First-principles data

Ni<sub>3</sub>Nb<sub>2</sub>Ge in No. 194 by GGA-PBE → E<sub>form</sub> -0.34 eV/atom
RuS2 in Pa-3, on the lattice of FeS2 by GGA-PBEsol → nearest-neighbor distance averaged over all atoms 2.134 Å, Ru-site bond length averaged over the 6 nearest neighbours 2.231 Å
NbSSe, freestanding sheet, +4.5% uniaxial strain in its plane, at right angles to a shortest lattice vector by GGA-PBEsol (remark: doubtful) → electron work function 5.72 eV
AlInYN<sub>3</sub> in No. 107 by GGA-PBEsol → calculated bandgap 0.99 eV
HfZrSn2S8 in P3m1, +1.6% biaxial strain in the (0001) plane, other dimensions held by LDA → calculated bandgap 0.80 eV
ordered WSe<sub>1.75</sub>S<sub>0.25</sub> in No. 8 by GFN1-xTB (tight binding) (remark: doubtful) → average electron effective mass 0.63 m₀
Ga<sub>2</sub>BAs<sub>3</sub> in No. 156, at 0.5 GPa by r²SCAN → calculated direct band gap 0.340 eV
NaReO<sub>4</sub> (sodium perrhenate) in No. 88 by HSE06@PBE → calculated bandgap 5.16 eV
CrWTaC in No. 164, -1.2% uniaxial strain along [0001] by LDA → cell parameter a 2.983 Å, cell parameter along the c axis 12.96 Å, crystallographic density D<sub>x</sub> 14.25 g cm⁻³, nearest-neighbor distance averaged over all atoms 2.247 Å, min. Cr–1NN distance 2.579 Å, maximum first-shell Cr–neighbour separation r<sub>max</sub> 2.983 Å
rock salt lead selenide, +2% biaxial strain in the (001) plane by GGA-PBEsol → average volume per atom 30.1 Å^3/atom [experimental value: unstrained PbSe (Fm-3m): volume 28.45 Å³/atom (120 K, diffraction)]
WSSe, freestanding sheet, +3.2% biaxial strain in its plane by SevenNet-l3i5 (machine-learned potential) → ΔE vs. the undeformed cell 29.23 meV/atom, mean normal membrane stress (tension positive) 4.488 N/m
rhombohedral bismuth ferrite, +1% biaxial strain in the (0001) plane, other dimensions held by GGA-PBE → nearest-neighbor distance averaged over all atoms 2.028 Å, min. Fe–1NN distance 1.961 Å, maximum first-shell Fe–neighbour separation r<sub>max</sub> 2.191 Å
PdTe2 in P-3m1 by r2SCAN+rVV10 → density of electronic states g(E) within roughly 0.2 eV on either side of the Fermi level 0.450 states/eV per atom, mean carrier speed at the Fermi energy 7.050 10⁵ m/s
TaPb<sub>2</sub>LaO<sub>6</sub> in No. 148 by GGA-PBE → average volume per atom 15.9 Å^3/atom
Ti<sub>2</sub>CaSr<sub>2</sub>O<sub>7</sub> in No. 107 by PET-MAD-S 1.6 (machine-learned potential) → average volume per atom 12.6 Å^3/atom
ordered Hf<sub>0.25</sub>Ti<sub>0.75</sub>O<sub>2</sub> in No. 10, -1.5% biaxial strain in the (001) plane by GFN1-xTB (tight binding) → average volume per atom 9.6 Å^3/atom
Cd5Al3 in Amm2, -0.5% biaxial strain in the (001) plane by GGA-PBEsol → cell parameter a 5.159 Å, lattice parameter b 5.651 Å, cell parameter along the c axis 10.90 Å, crystallographic density D<sub>x</sub> 6.722 g cm⁻³, nearest-neighbor distance averaged over all atoms 2.798 Å, min. Cd–1NN distance 2.824 Å
MnCoPtNi in Pmmm, +1.5% biaxial strain in the (001) plane by GGA-PBE → maximum first-shell Ni–neighbour separation r<sub>max</sub> 2.647 Å, (001) out-of-plane strain -1.356 %
ordered In<sub>0.4</sub>Ga<sub>0.6</sub>As in No. 160 by SevenNet-l3i5 (machine-learned potential) → average volume per atom 26.1 Å^3/atom
CdS (cadmium sulfide) in No. 216, on the lattice of CdSe by HSE → calculated direct band gap 1.379 eV [experimental value: unstrained CdS (hexagonal, P63mc): band gap 2.42 eV]
PbLa<sub>2</sub>S<sub>4</sub> in No. 122, -3% uniaxial strain along [110] by GGA-PBE → cell parameter a 8.805 Å, cell parameter along the c axis 8.801 Å, crystallographic density D<sub>x</sub> 5.978 g cm⁻³, nearest-neighbor distance averaged over all atoms 2.921 Å, min. Pb–1NN distance 2.972 Å, maximum first-shell Pb–neighbour separation r<sub>max</sub> 3.254 Å
spinel Rh<sub>2</sub>CuSe<sub>4</sub> by r²SCAN → average volume per atom 19.6 Å^3/atom
W<sub>3</sub>Nb in No. 221, on the lattice of NbZn3 by r²SCAN → density of electronic states g(E) within roughly 0.2 eV on either side of the Fermi level 1.192 states/eV per atom, mean carrier speed at the Fermi energy 4.146 10⁵ m/s
Cu<sub>3</sub>Rh in No. 166 by r²SCAN (remark: doubtful: it includes the strain energy of another functional's geometry) → E<sub>form</sub> 0.04 eV/atom